Computed values

[the study of doping limits (r2SCAN+rVV10, against HSE06's band edges)] Sr3WN4 (C2/c): VBM-referenced Fermi energy at the hole-doping limit = 1.25 eV
[r2SCANh] Sr3Zr4V(AsO4)8 (C2): calculated energy gap = 2.54 eV
[ensemble Monte Carlo (on r2SCAN's valleys corrected by HSE06)] Be2PN3 (Cmc21), bands: hse06, direction: fastest, kelvin: 300, field: 100, length: 50: Monte Carlo electron mobility along the field = 930 cm² V⁻¹ s⁻¹
[r2SCAN+rVV10] Pb2TeCl2 (P-3m1): elongation of the Wulff polyhedron = 1, equilibrium morphology flatness = 1.63, area fraction of the dominant facet family in the Wulff shape = 35 %, weighted surface energy γ̄ (Wulff shape) = 0.27 J m⁻², 5 nm particle formation energy = -0.946 eV atom⁻¹, equilibrium morphology sphericity = 0.89
[r2SCAN+rVV10] Cu2MgIn2S5 (C2221): bulk elastic modulus = 73 GPa
[r2SCAN meta-GGA] Mo3Zn3N (Fd-3m): density = 9.28 g/cm^3, signed distance to the hull of all other phases (positive above) = -26 meV atom⁻¹, cohesive energy Ec = 3.95 eV atom⁻¹, DOS at the Fermi level = 0.54 per eV per atom
[r2SCAN+rVV10] Hg7Cd8TaTe8Se8 (P1) (remark: the magnetic order is undecided): maximum local magnetic moment = 0.97 Bohr magnetons, saturation magnetisation μ_0M_s = 0.00 T, Fermi-level spin polarization magnitude = 0.00 %, energy of the lowest non-ferromagnetic order relative to the ferromagnetic state = -3 meV per magnetic atom
[r2SCAN meta-GGA] (013)-oriented ZrNiIr surface (Imma), no spin: surface energy γ = 2.26 J m⁻²
[RPBE] (010)-oriented Ag2CdGeTeSe3 surface (Cm) (remark: on (010), next to Ag, Cd and Se): E_ads(dissociated H2, adjacent fragments, RPBE) = 0.47 eV
[the study of a defect (r2SCAN, along one configuration coordinate)] GaGeO3 (P-31m), Ga-on-Ge antisite: full width at half-maximum (FWHM) of the defect-related PL band at 300 K = 0.68 eV, total Huang-Rhys (HR) factor of the defect centre = 15.9
[r2SCAN+rVV10] SrEr2Se4 (P2/m) (remark: 4f moments left out): net magnetic moment μ = 0.00 μB/atom
[r2SCAN meta-GGA] Mg17Zn9NiO27 (R3m): volume per atom = 9.4 A^3/atom
[r2SCAN meta-GGA] (10-11)-oriented CaAg2S2 surface (P-3m1): IP = 4.95 eV
[r2SCAN meta-GGA] CuAs2 (P21/c): net magnetic moment μ = 0.00 μB/atom
[r2SCAN meta-GGA] NbMn2Pd9 (P4/mmm): E_form = -0.41 eV atom⁻¹
[r2SCAN meta-GGA] Hf4AlC3 (P63/mmc): bulk elastic modulus = 178 GPa
[r2SCAN+rVV10] SiO2 (C2/m), (11-2) surface (remark: may be polar): surface energy γ = 1.34 J m⁻² [experiment: SiO2 (phase not stated): mean surface energy 0.2577 J/m² (powder, filler surface in air, sum of dispersion and polar components, gravimetric wetting measurement)]
[r2SCAN meta-GGA] SmNbO4 (C2/c): ion-clamped dielectric constant (r²SCAN) = 4.49
[r2SCAN+rVV10] SnGe4Te4S (R3m), (10-17) surface: surface energy γ = 0.41 J m⁻²
[HSE06 hybrid DFT] sulvanite-type Cu3VTe4 (P-43m): valence-band Nv*K* at the HSE06 level = 2.0, minimum effective mass of holes over all directions at the HSE06 level = 0.47 mₑ, largest principal hole effective mass (HSE06) = 0.47 mₑ, minimum same-k energy spacing between the topmost valence band and the next near the valence band maximum in HSE06 = 0.00 eV, assured HSE06 complexity factor for holes = 2.0, assured hole density-of-states effective mass (HSE06) = 0.74 mₑ
[r2SCAN+rVV10] CsMo3Cl7 (P-31c): bulk elastic modulus = 17 GPa
[the study of a defect (r2SCAN, against HSE06's band edges)] Bi6MoO12 (R-3), F interstitial: E_form (mid-gap Fermi level, growth conditions favoring the defect) = 1.05 eV, formation energy of the interstitial with the Fermi level at midgap, referenced to the pure element = -2.12 eV
[DD-r2SCANH with spin-orbit coupling] Sr2SnSe4 (Ama2): smallest vertical gap relative to the band gap Eg, both from DD-r2SCANH = 0.00 eV
[HSE06, on the structure from r2SCAN+U, of the electrons alone, at long wavelengths] wolframite-type MnMoO4 (P2/c): refractive index = 2.358, refractive index anisotropy (Δn) = 0.232 [experiment: MnMoO4 (C2/m): refractive index 2.11 (mean index, strongly birefringent)]
[G0W0 from r2SCAN] ScB3O6 (C2), start: r²SCAN: smallest direct quasiparticle gap from G0W0 on top of r2SCAN = 8.45 eV, difference between the direct and fundamental band gaps (G0W0 from r2SCAN) = 0.29 eV
[r2SCAN+rVV10] Ba2Mg15Al2 (C2/m): E_form = -0.09 eV atom⁻¹
[r2SCAN+rVV10] ZrV2Se4 (C2/m): net magnetic moment μ = 0.00 μB/atom
[HSE06 hybrid DFT] Sr2Cu2CoO2S2 (I4/mmm): calculated Eg (direct) = 2.73 eV
[r2SCAN meta-GGA] FeRh3Al4 (P4/mmm): density = 7.58 g/cm^3, signed distance to the hull of all other phases (positive above) = 13 meV atom⁻¹, cohesive energy Ec = 5.34 eV atom⁻¹, DOS at the Fermi level = 0.15 per eV per atom
[r2SCAN meta-GGA] (10-13)-oriented Ni25Si9 surface (P-3), no spin: surface energy γ = 2.31 J m⁻²
[HSE06 hybrid DFT] KYGeS4 (P21): calculated Eg (direct) = 3.56 eV, calculated Eg (with SOC) = 3.51 eV [experiment: band gap 3.15 eV]
[r2SCAN meta-GGA] UWO5 (P2221): E_form = -2.90 eV atom⁻¹